Computed values

compound & symmetry & case & theory & result & measured \\
\hline
ScAuAl & P-62c, no. 190 & - & PBEsol, quasi-harmonic to first order & DFT-PBEsol average linear TEC in the range 300–1000 K 12.0 ppm/K; PBEsol coefficient of linear thermal expansion (CLTE) at 300 K, averaged over the three axes 11.4 ppm/K; Grüneisen γ (PBEsol, 300 K) 1.79; PBEsol thermal pressure coefficient at 300 K 3.85 MPa/K & - \\
Pt$_{3}$Cd & Cmmm, no. 65 & - & r2SCAN & E$_{form}$ -0.24 eV atom⁻¹ & - \\
Te3S & P3121 & - & r2SCAN & calculated minimum direct energy gap 1.08 eV & - \\
KGaSe$_{2}$ & C2/c, no. 15 & temperature: 300 & Boltzmann equation in PET-MAD, on a structure that the potential relaxed and DFT didn't & off-diagonal share of the lattice thermal conductivity at 300 K in an MLIP-based BTE calculation 12 %; 4-phonon scattering normalised by total scattering for heat-transporting modes at 300 K (phonon Boltzmann equation, MLFF) 15 %; thermal-conductivity-weighted median phonon mean free path at 300 K from the BTE with a machine-learning interatomic potential 5.6 nm & - \\
CsAmCl$_{3}$ & P4/mbm, no. 127 & - & time-dependent LDA & main peak position of the TDDFT energy-loss function 22.7 eV & - \\
MgGa$_{2}$ & P-62m, no. 189 & - & PBEsol & E$_{form}$ -0.14 eV atom⁻¹ & MgGa2 (phase not stated): formation enthalpy -27.72 kJ/mol (derived from measured fusion and liquid mixing enthalpies, fusion and mixing calorimetry) \\
HgAlCl$_{4}$ & P-1, no. 2 & - & HSE06 & calculated bandgap energy 3.86 eV & - \\
Li$_{4}$Ca$_{3}$Si$_{4}$ & Immm, no. 71 & - & a learned potential, harmonic, on a structure that the potential relaxed and DFT didn't & minimum optical mode frequency at Γ from a machine-learning force field (MLFF, imaginary modes negative) 69 1/cm; highest Γ-point phonon frequency without LO-TO splitting (machine-learning potential) 447 1/cm; lowest cell-doubling zone-boundary phonon frequency (MLIP, imaginary modes shown as negative) 37 1/cm; frequency of the most unstable phonon mode with a machine-learned interatomic potential (negative, or 0 if all modes are stable) 0 1/cm; highest phonon frequency from a machine-learned interatomic potential 452 1/cm; average phonon frequency from a machine-learning interatomic potential 236 1/cm & - \\
Bi$_{2}$Te & P-3m1, no. 164 & - & r2SCAN & net magnetic moment μ 0.00 μ_B/atom & - \\
Zn(BrO3)2 & P3 & gap: G0W0 & the Bethe-Salpeter equation (on r2SCAN's bands) & BSE binding energy of the lowest singlet exciton 1.099 eV; E(first bright exciton) − E(S$_{1}$) 153 meV; first bright exciton's total oscillator strength 1.26 per nm³; polarization-maximized oscillator strength of the lowest bright excitonic transition 1.9 per nm³; exciton singlet–triplet splitting 601.8 meV & - \\
NaY(TeO$_{3}$)$_{2}$ & P2$_{1}$/c, no. 14 & - & HSE06 & calculated minimum direct energy gap 4.78 eV & - \\
Tl2Pd3S4 & Fmmm & - & HSE06 & calculated bandgap energy 1.32 eV & - \\
CdSbAsO$_{6}$ & P312, no. 149 & - & r2SCAN & E$_{form}$ -1.46 eV atom⁻¹ & - \\
Zr$_{2}$ZnH$_{2}$ & I4/mmm, no. 139 & - & r2SCAN & unscreened plasma frequency ω$_{p}$ from the r²SCAN functional 3.16 eV; r2SCAN square-wire resistivity ρ (w = 8 nm, T = 300 K) 60.2 μΩ·cm; phonon contribution to the resistivity at 77 K (Ziman formula, r2SCAN meta-GGA) 7.33 μΩ·cm; r2SCAN phonon-limited TCR at 300 K 0.364 % per K; Drude scattering time τ at 300 K 11.2 fs; resistivity anisotropy ρ$_{max}$/ρ$_{min}$ (r2SCAN) 1.27 & - \\
YCo$_{3}$B$_{2}$ & P6/mmm, no. 191 & - & r2SCAN & average volume per atom 10.7 Å^3/atom & volume 11.01 Å³/atom (diffraction) \\
Ba4Sb6Te9S4 & C2/m & - & r2SCAN & average volume per atom 36.5 Å^3/atom & - \\